Crystal  Symmetry  Theory  Atomic volume [Å³/atom]  lab value
BiLa2O2  No. 63  r2SCAN  23.7  -
CuNi6Co  No. 123  r2SCAN  10.7  -
monoclinic tungsten trioxide  No. 14  r2SCAN  13.4  volume 13.22 Å³/atom (diffraction)
CaLiBr3Cl2  No. 62  r2SCAN  28.3  -
In3Se2S2  No. 74  r2SCAN  25.8  -
delafossite RhCuO2  No. 166  PBEsol  11.5  volume 11.71 Å³/atom (diffraction)
tetragonal BaTiO3  P4mm  r2SCAN  13.0  volume 12.86 Å³/atom (diffraction)
WCoYO6  No. 33  r2SCAN+rVV10  10.9  -